## Rb₂PdSSe (Imm2)
PET-OMat-S (machine-learned potential) results
heat of formation: -0.89 eV per atom

## Rb₂FeRuO₆ (R3m)
r2SCAN results
heat of formation: -1.35 eV per atom

## Cd2SnSiSb4 (I-42m)
HSE06 results
heat of formation: -0.01 eV per atom

## TiS (P6₃/mmc)
mBEEF results
heat of formation: -1.42 eV per atom
measured: formation enthalpy = -269.8 kJ/mol (thermochemical tables of Kubaschewski et al.)

## Ti2CrN (R-3m)
r2SCAN results
heat of formation: -0.85 eV per atom

## Ti3Ru (Immm)
r2SCAN results
heat of formation: -0.44 eV per atom

## ordered In₀.₈Ga₀.₂P₀.₂As₀.₈ (Imm2)
HSE06 results
heat of formation: -0.36 eV per atom

## ordered Co₂AsPSe₀.₅S₁.₅ (P1)
LDA results
remark: doubtful: it includes the strain energy of another functional's geometry
heat of formation: -0.67 eV per atom

## Rb₂AuBr₃Cl (Amm2)
r2SCAN results
heat of formation: -1.38 eV per atom

## TiNiCuSi₂ (I-4m2)
PBEsol results
heat of formation: -0.55 eV per atom

## Mn₂FeCoHfZrSi₄ (P2)
r²SCAN+rVV10 results
heat of formation: -0.61 eV per atom

## RuPdP (F-43m)
RPA@r²SCAN results
heat of formation: -0.43 eV per atom